V3Al (Fm-3m): theory against experiment

Lattice constant a
- calculated, r2SCAN meta-GGA: 6.029 Å
- calculated, DFT (PBEsol): 5.988 Å
- expt.: 6.144 Å (D03 (pseudo-Heusler), synchrotron x-ray diffraction)